Computed values

- monoclinic Cd6S2SeTe3 [No. 8], +1% equibiaxial strain in (001): GGA-PBEsol hole effective mass mh* harmonically averaged over directions 0.131 m_e, strain energy per atom 0.938 meV atom⁻¹, mean in-plane stress σ∥ (positive = tensile) 0.528 GPa
- tetragonal Mg4CuGa [No. 97], at 8 GPa: r²SCAN R at 589 nm 77.84 %, refractive index n (λ = 589 nm) 1.919, imaginary refractive index (589 nm) 5.111, refractive index n (λ = 193 nm) 0.400, imaginary refractive index (193 nm) 1.771
- α-PbO2 [Pbcn], -1.6% uniaxial strain along [100]: MACE-MPA-0 (machine-learned potential) strain energy per atom 0.849 meV atom⁻¹, σ_uniaxial (tensile > 0) -1.150 GPa
- Ce2HfO6 [P-3m1]: LAK mean atomic volume 12.8 Å³/atom
- hexagonal SrHOF [No. 186], strained +3% in shear between [1-100] and [11-20]: WC (remark: doubtful) hole effective mass mh* harmonically averaged over directions 4.619 m_e
- orthorhombic Rb2CuPo2 [No. 72]: GGA-PBEsol ΔEf -0.45 eV/atom
- trigonal Pd2BiTe3 [No. 164]: HSE mean atomic volume 25.3 Å³/atom
- monoclinic FeCoPd4Ni10 [No. 12], under uniaxial strain of +1% in the [010] direction: GGA-PBEsol electronic DOS in a window of about ±0.4 eV centered on the Fermi energy 1.287 states/eV per atom, spin polarisation in the vicinity of the Fermi level -52.33 %, maximum atom-resolved spin moment 2.735 μ_B, strain energy per atom 0.797 meV atom⁻¹, σ_uniaxial (tensile > 0) 2.148 GPa
- cubic Ba2RuBiO6 [No. 225]: AM05 (remark: not the ground state) net spin moment 0.30 μB per atom
- CuAu-type In0.5Ga0.5As: LAK mean atomic volume 26.8 Å³/atom
- MgHgZn2Te4 [Ama2]: PET-OMAD-S+D3(BJ) (machine-learned potential) bulk modulus B 47 GPa
- hexagonal WC [No. 187], under uniaxial strain of +1.5% in the [11-20] direction: DFT-LDA calculated energy band gap 0.00 eV; vs measured: unstrained WC (P-6m2): band gap = 0 eV (a metal, no gap)
- AgBiS2 [P4mm]: PBEsol+D3(BJ) (remark: doubtful: it relaxed to a cell whose proportions differ from the given one's by over 8%) mean atomic volume 21.2 Å³/atom; vs measured: AgBiS2 (P-3m1): volume = 22.79 Å³/atom (diffraction)
- monoclinic Sr2IrZn [No. 11]: GGA-PBEsol ΔEf -0.24 eV/atom
- C5H6N2O4 [P-1], at 3 GPa: HSE06+D3 distance from C to its farthest first-shell neighbor 1.306 Å, change in cell volume -12.94 %
- Zr4Fe7Ge6 [Im-3m]: MACE-MPA-0 (machine-learned potential) polycrystalline longitudinal elastic wave velocity vl 5.529 km s⁻¹, transverse acoustic velocity vT in polycrystalline form 3.152 km s⁻¹, Debye temperature from elastic wave velocities 424.5 K
- rock salt CrC, -2% equibiaxial strain in (001): MACE-MPA-0 (machine-learned potential) strain energy per atom 13.52 meV atom⁻¹, mean in-plane stress σ∥ (positive = tensile) -14.54 GPa
- monoclinic C10Cl8 [No. 14]: r²SCAN+D4 mean atomic volume 18.2 Å³/atom; vs measured: volume = 17.53 Å³/atom (100 K, diffraction)
- tetragonal K5CoSeO2 [No. 123]: GGA-PBEsol calculated energy band gap 0.59 eV
- orthorhombic Cs4Au2BiP [No. 38]: PET-OMat-S (machine-learned potential) bulk modulus B 13 GPa
- BaPdS2 [Cmcm], -1% biaxial strain in the (001) plane: HSE mean atomic volume 25.5 Å³/atom
- trigonal WNb2S3Se3 [No. 156]: rev-vdW-DF2 mean atomic volume 19.8 Å³/atom
- orthorhombic InPS3 [No. 71]: PET-OMat-S (machine-learned potential) ΔEf -0.27 eV/atom
- monoclinic Sn2ZnO2Cl2 [No. 12]: TASK hole effective mass mh* harmonically averaged over directions 0.962 m_e